## Rh2CaGeP(100) surface (space group I4mm), 10.1 Å film
rVV10 results
N(E) within ~0.2 eV of EF: 0.550 states/eV per atom

## FeLiCs2Cl6(110) surface (space group Fm-3m), 14.1 Å film
HSE results
remark: not the ground state
calculated energy gap: 2.86 eV

## Zr4CoAg (space group P4/mmm), neutral Co interstitial, 24-atom cell
r2SCAN+rVV10 results
N(E) within ~0.4 eV of EF: 0.674 states/eV per atom
spin polarisation in the vicinity of the Fermi level: 0.30 %
total magnetic moment per cell: 4.345 μ_B
largest local spin magnetic moment μ_spin: 1.470 μ_B

## Cd6Se5Te (space group Pmm2), neutral Te-on-Se antisite defect (Te_Se) (site 2 of 3), 24-atom cell
HSE results
calculated maximum gap around the Fermi energy: 1.302 eV
calculated highest occupied to lowest unoccupied eigenvalue gap: 1.302 eV

## Sn8NiMn3 (space group P422)
GGA-PBEsol results
remark: not the ground state
calculated energy gap: 0.00 eV

## CrCdRbCl6 (space group P312), Mn-for-Cr substitution (Mn_Cr), 1 in 6
HSE results
cell parameter a: 6.586 angstrom
c-axis length: 7.308 angstrom
⟨dNN⟩ (dopant site, 6-fold coordination): 2.410 angstrom
per-atom volume change ΔV/V0: 0.339 %

## SnPd4BaP2 (space group P4/mmm), neutral missing Ba atom (v_Ba), 32-atom cell, from the pure elements
MS0 results
remark: doubtful: it includes the strain energy of another functional's geometry
E_f: 3.49 eV

## NiYb2BaO5, (100)-oriented film, about 7 Å thick, with Pt for the outermost Ni
r²SCAN results
remark: 4f moments left out
magnetic moment: 0.11 μB per atom

## Sc4CNO2(100) surface (space group I4/mmm), 11.2 Å film
vdW-DF-C09 results
N(E) within ~0.2 eV of EF: 0.163 states/eV per atom

## ordered Sr0.5Ca0.5CuP(11-20) surface (space group P-3m1), 8.0 Å film
HISS results
calculated lowest direct bandgap: 1.602 eV

## Bi2Zn2Ba(10-11) surface (space group P-3m1), 7.2 Å film
r²SCAN results
electron affinity (EA): 3.39 eV

## SnSSe (space group C2/m)
rVV10 results
volume: 25.4 Å3/atom

## ZrAuAgK2S4 (space group C222)
HSE results
remark: doubtful: it includes the strain energy of another functional's geometry
mixing energy relative to K2Ag2ZrS4 and K2Au2ZrS4 in the C222 structure: 0.494 meV atom⁻¹

## Sr3P2 (space group P-3m1), neutral missing Sr atom (v_Sr) (12-fold site), 30-atom cell
GGA-PBEsol results
remark: doubtful: the moment doesn't fit the electron count, so bands are partly filled on this k-mesh
total magnetic moment per cell: 1.219 μ_B
largest local spin magnetic moment μ_spin: 0.083 μ_B

## hcp Ba (space group P63/mmc), (10-10) surface, 11.3 Å film
HSE03 results
calculated energy gap: 0.00 eV
experiment: bulk Ba (Im-3m): band gap 0 eV (a metal, no gap)

## Rh3ScC (space group Pm-3m), Ti-for-Sc substitution (Ti_Sc), 1 in 8
GGA-PBEsol results
remark: doubtful
ΔE_sub: 1.31 eV

## CrMo4V4(110) surface (space group I4/mmm), 12.8 Å film
GGA-PBEsol results
N(E) within ~0.2 eV of EF: 0.764 states/eV per atom

## SnTe5(100) surface (space group P2/m), 5.5 Å film
HSE results
calculated lowest direct bandgap: 0.881 eV

## Ti4SiC2S (space group P-6m2), B-for-C substitution (B_C), 1 in 8
OFR2 results
remark: doubtful: it includes the strain energy of another functional's geometry
ΔE_sub: 1.00 eV

## TiV3C2As2 (space group Cm)
HSE results
calculated energy gap: 0.00 eV

## Sn2Ni9Sb (space group I4/mmm), neutral missing Sn atom (v_Sn), 48-atom cell
HSE results
N(E) within ~0.4 eV of EF: 0.488 states/eV per atom

## Cu4CaP2 (space group R-3m), Pb-for-Cu substitution (Pb_Cu) (6-fold site), 1 in 16
MACE-MPA-0 (machine-learned potential) results
ΔE_sub: 2.59 eV

## Sn2In3PdCa3(10-10) surface (space group P-62m), 19.6 Å film
BEEF-vdW results
workfunction: 3.62 eV

## Ti5Sb(010) surface (space group Cmmm), 19.5 Å film
r2SCAN+SOC results
N(E) within ~0.2 eV of EF: 1.286 states/eV per atom

## WMo3S4Te4 (space group Pmm2), neutral S vacancy (next to 3 Mo), 24-atom cell, from the pure elements
r2SCAN+rVV10 results
E_f: 3.40 eV

## Sn7Ir3 (space group Im-3m), Pt-for-Ir substitution (Pt_Ir), 1 in 12
HSE results
N(E) within ~0.4 eV of EF: 0.225 states/eV per atom

## Pd3S (space group Cmcm), P-for-S substitution (P_S), 1 in 8
r²SCAN results
N(E) within ~0.4 eV of EF: 0.510 states/eV per atom

## NpAs2(100) surface (space group P4/nmm), 3.9 Å film
GGA-PBEsol results
γ_surf: 1.35 J/m²

## orthorhombic MnCsO4(001) surface (space group Pnma), 11.9 Å film
r2SCAN+rVV10 results
γ_surf: 0.21 J/m²

## Al3Ga4Ag (space group P-1), neutral missing Al atom (v_Al) (10-fold site), 32-atom cell, from the pure elements
GGA-PBEsol results
remark: doubtful: the cells may differ in a second way, such as a distortion that only some of them made, so their differences needn't come from the stated change
E_f: 0.25 eV

## SnSrO3 (space group P21/m), P-for-O substitution (P_O) (site 2 of 3), 1 in 18
DD-r2SCANH results
calculated maximum gap around the Fermi energy: 3.189 eV
calculated highest occupied to lowest unoccupied eigenvalue gap: 3.189 eV
total magnetic moment per cell: 1 μ_B
largest local spin magnetic moment μ_spin: 0.528 μ_B
experiment: undoped SnSrO3 (Pnma): optical gap 4.1 eV (roughly, an indirect gap, at an unstated temperature)

## MgCu2SiS4 (space group I-42m)
GGA-PBEsol results
C13: 69.33 GPa
C33: 101.9 GPa
C44: 40.93 GPa
VRH Poisson's ratio: 0.340
aggregate compressional wave velocity VP: 5.960 km s⁻¹
isotropic aggregate VS: 2.935 km s⁻¹